PET-OMat-S (machine-learned potential) gives NaAc2OsSe6 (space group Fm-3m) a volume of 26 Å³ per atom.
DFT-PBEsol gives LaAuSbBi (space group Pmm2) (-1% uniaxial strain along [001]) a volume of 26 Å³ per atom.
DFT-r2SCAN gives vacancy-ordered double perovskite Cs2TeBr6 (uniaxial strain ∥ [001]: -0.75%) an energy relative to the unstrained cell of 0.111 meV/atom and a uniaxial stress, positive in tension of -0.097 GPa.
rVV10 predicts that SnF4 (space group C2/c) has a hole mass (harmonic mean over directions) of 1.383 m_e.
DFT-PBEsol gives tetragonal Al2S3 (space group I4_1md, tetragonal) an electron effective mass of 0.41 electron masses.
DFT-r2SCAN predicts that tetragonal LaSb (space group P4/mmm, tetragonal) has a volume of 31 Å³ per atom. When LaSb (Fm-3m) is measured, the volume is 34.35 Å³/atom (diffraction).
r²SCAN+SOC predicts that A15 Nb3Al (space group Pm-3n) has a volume of 17 Å³ per atom.
DFT-PBEsol gives hexagonal Co3Ni (space group P6_3/mmc, hexagonal) (uniaxial strain ∥ [1-100]: -2.4%) a magnetic moment of 1.4 μB per atom.
DFT-PBEsol gives triclinic MnAu2Ag6 (space group P-1, triclinic) a lowest optical phonon at the zone centre (negative if imaginary) of 75.73 cm⁻¹.
DFT-PBEsol gives CsAgZnSe2 (space group Cmme) (remark: without LO-TO splitting) a highest zone-center phonon of 244 cm⁻¹.
r²SCAN+D3(BJ) gives trigonal Ga5Al3TeSe7 (space group P3m1, trigonal) a formation energy of -0.7 eV per atom.
DFT-HSE06 gives rhombohedral Mg2InSbO6 (space group R3, rhombohedral) a formation energy of -2.1 eV per atom.
DFT-r2SCAN gives rhombohedral Y3TiCo8 (space group R3m, rhombohedral) (under 5 GPa) (remark: doubtful: the average over energy may be far from the value at the Fermi level itself, and can even change the other way) a density of states within about 0.4 eV of the Fermi level of 0.821 states/eV per atom.
HSEsol predicts that trigonal Ta2TiSiC4 (space group P3m1, trigonal) (ordered P3m1 structure with 10% unlike-atom pairs) (remark: doubtful: the average over energy may be far from the value at the Fermi level itself, and can even change the other way) has a density of states within about 0.4 eV of the Fermi level of 0.248 states/eV per atom.
HSE06+D3(BJ) gives rhombohedral GaSb2Se (space group R3m, rhombohedral) (shear strain of +5.4% between the [0001] and [11-20] directions) a calculated band gap of 0.0 eV.
DFT-r2SCAN gives CdGa4O7 (space group C2/c) a lattice constant a of 12.97 Å, a lattice constant b of 9.127 Å, a lattice constant c of 5.610 Å, a density of 5.202 g/cm³, a mean distance to the nearest neighbour of 1.868 Å and a β of the conventional cell of 104.6 °.
rev-vdW-DF2 predicts that monoclinic VReSe3Te (space group Pm, monoclinic) (-1% biaxial strain parallel to (001)) has a density of states within about 0.2 eV of the Fermi level of 0.404 states/eV per atom, an energy relative to the unstrained cell of 2.022 meV/atom and a mean in-plane stress, positive in tension of -1.599 GPa.
DFT-PBEsol predicts that orthorhombic RuPd4NiSi3 (space group Amm2, orthorhombic) has a bulk modulus of 207 GPa.
DFT-PBEsol gives YZnAl (space group P63/mmc) (-1.2% biaxial strain in the (0001) plane) a volume of 20 Å³ per atom.
OFR2 predicts that orthorhombic CaCu4SbAs (space group Cmmm, orthorhombic) (under 12 GPa) has a density of states within about 0.4 eV of the Fermi level of 0.221 states/eV per atom.
BEEF-vdW gives trigonal Cd3HfRh8 (space group P3m1, trigonal) a volume of 17 Å³ per atom.
DFT-HSE06 predicts that TiNi2Al (space group P4/mmm) has a calculated band gap of 0.0 eV. Measurements on TiNi2Al (Heusler, Fm-3m) find a band gap of 0 eV (a metal, no gap).
DFT-HSE06 predicts that wolframite-type GaTaO4 has a calculated smallest direct gap of 5.317 eV and a median energy of the optical transitions of 10.26 eV.
DFT-HSE06 predicts that tetragonal BiAsO4 (space group I4_1/amd, tetragonal) has an onset of strong absorption (10 per μm) of 4.979 eV, a reflectance at 589 nm of 11.29 %, a refractive index at 589 nm of 2.012, an extinction coefficient at 589 nm of 0.000, a refractive index at 193 nm of 2.488 and an extinction coefficient at 193 nm of 0.827. Experiment gives BiAsO4 (β, I41/a) a refractive index of 2.2 (at 589 nm, only one index listed).
HSE06+D3 predicts that C4H12Si (space group Pnma) (at 8 GPa) has a longest distance from C to its first shell of neighbours of 1.085 Å and a change in volume of -29.93 %.
PET-OMAD-S (machine-learned potential) predicts that hexagonal ZrPdGe (space group P-6m2, hexagonal) has a bulk modulus of 145 GPa.
DFT-PBEsol gives monoclinic Pb2Zn2Se3Te (space group C2, monoclinic) a volume of 30 Å³ per atom.
DFT-r2SCAN gives tetragonal ScIrFeB2 (space group I-4m2, tetragonal) a lattice constant a of 3.563 Å, a lattice constant c of 9.031 Å, a density of 9.114 g/cm³ and a mean distance to the nearest neighbour of 2.166 Å.
DFT-HSE06 gives trigonal Mo2Nb2CN (space group P3m1, trigonal) (remark: doubtful: it includes the strain energy of another functional's geometry) a formation energy of -0.4 eV per atom.
MACE-MPA-0 (machine-learned potential) predicts that trigonal VCo4Si5 (space group P3m1, trigonal) has a formation energy of -0.3 eV per atom.
DFT-PBEsol gives tetragonal LaAu2Si2 (space group P4/nmm, tetragonal) a formation energy of -0.7 eV per atom.
DFT-PBEsol gives rhombohedral LiCoC2O6 (space group R-3, rhombohedral) a formation energy of -1.5 eV per atom.